Simulation summary

GGA-PBEsol run on Ba2Ag2CTe in P-6m2, on the lattice of Ba2Ag2CSe finished: mean distance to the nearest neighbour = 2.710 Å, mean distance from the Te site to its 3 nearest neighbours = 2.514 Å
SevenNet-l3i5 (machine-learned potential) run on tetragonal Sr₂AsF in No. 123, under biaxial strain of -3% in the (001) plane finished: lowest optical phonon at the zone centre (negative if imaginary) = 30.21 cm⁻¹
revPBE run on hexagonal RhCu in No. 187, under biaxial strain of +2% in the (0001) plane finished: calculated band gap = 0.00 eV
PET-MAD-S 1.6 (machine-learned potential) run on defect chalcopyrite CdGa₂S₄ finished: volume = 22.8 Å³/atom [measured: volume 22.37 Å³/atom (diffraction)]
MACE-MPA-0 (machine-learned potential) run on spinel Ni₃O₄ finished: volume = 9.9 Å³/atom
HSE run on monoclinic Ge₂GaSbTe₅ in No. 8 finished: calculated smallest direct gap = 0.641 eV
GGA-PBEsol run on rhombohedral ordered CoGe₀.₂₅Si₀.₇₅ in No. 146, under biaxial strain of +2% in the (0001) plane finished: lattice constant a = 6.397 Å, lattice constant c = 7.620 Å, density = 7.244 g/cm³, mean distance to the nearest neighbour = 2.316 Å, shortest distance from Co to its first shell of neighbours = 2.312 Å, longest distance from Co to its first shell of neighbours = 2.803 Å
r²SCAN run on trigonal MgGeN₂ in No. 156 finished: calculated band gap = 0.61 eV [measured: MgGeN2 (Pna21): band gap 4.28 eV (film, optical transmittance)]
GGA-PBEsol run on rhombohedral Al₄Hf₃C₆ in No. 166, under biaxial strain of -0.75% in the (0001) plane (remark: doubtful: the k-mesh, or the interpolation on it, may be too coarse) finished: density of states within about 0.4 eV of the Fermi level = 0.140 states/eV per atom
HSEsol run on HfSnTe4, sheet (remark: doubtful: this k-mesh is coarse for a metal) finished: work function = 5.46 eV
r²SCAN run on hexagonal Cu₅Co₃ in No. 187 finished: density of states within about 0.2 eV of the Fermi level = 0.572 states/eV per atom, spin polarisation near the Fermi level = -49.77 %, largest spin moment on one atom = 1.874 μB
GGA-PBEsol run on cubic TiSi₂ in No. 225 finished: density = 3.402 g/cm³, mean distance to the nearest neighbour = 2.545 Å, lattice constant a = 5.878 Å, shortest distance from Ti to another atom = 2.545 Å [measured: TiSi2 (orthorhombic, Fddd): density 4.15 g/cm³ (theoretical density)]
MACE-MPA-0 (machine-learned potential) run on trigonal HfSiO₄ in No. 164 finished: volume = 22.9 Å³/atom [measured: HfSiO4 (I41/amd): volume 10.73 Å³/atom (diffraction)]
SevenNet-0 (machine-learned potential) run on tetragonal RuFe₂Co in No. 123 (remark: doubtful: it relaxed to a cell whose proportions differ from the given one's by over 8%) finished: formation energy = -0.03 eV/atom
rev-vdW-DF2 run on WTiS2Se2 in P3m1 finished: volume = 19.6 Å³/atom
r²SCAN run on monoclinic Ag₂Cu₃Al₃ in No. 12 finished: lattice constant a = 9.385 Å, lattice constant b = 4.511 Å, lattice constant c = 5.682 Å, density = 7.101 g/cm³, mean distance to the nearest neighbour = 2.550 Å, β of the conventional cell = 108.7 °
DFT-LDA run on orthorhombic Fe₂Pt₃PdNi₂ in No. 25, -0.8% uniaxial deformation along [001] finished: magnetic moment = 1.12 μB/atom
PET-OMat-S (machine-learned potential) run on rhombohedral SbFeO₃ in No. 160 finished: bulk modulus = 76 GPa
PW91 run on monoclinic ordered Ga₀.₅Al₀.₅N in No. 8 finished: electron effective mass = 0.24 m_e
GGA-PBEsol run on tetragonal ordered Al₀.₅Ga₀.₅P in No. 123 finished: density = 4.051 g/cm³, mean distance to the nearest neighbour = 2.529 Å, lattice constant a = 3.576 Å, lattice constant c = 5.085 Å, mean distance from the P site to its 6 nearest neighbours = 2.533 Å
GGA-PBE run on orthorhombic Cs₂Pb₂Cl₃IBr₂ in No. 25, under biaxial strain of +1% in the (001) plane finished: calculated band gap = 1.61 eV
GGA-PBE run on Hf3Zr2C2N3 in Cm, +1.5% biaxial strain in the (100) plane finished: volume = 12.5 Å³/atom
GGA-PBEsol run on InGa3O6 in R32 finished: energy relative to the R3 order = 25.97 meV/atom
GGA-PBE run on trigonal ordered Si₀.₅Ge₀.₂₅Sn₀.₂₅ in No. 156, external pressure of 1 GPa finished: change in volume = -1.545 %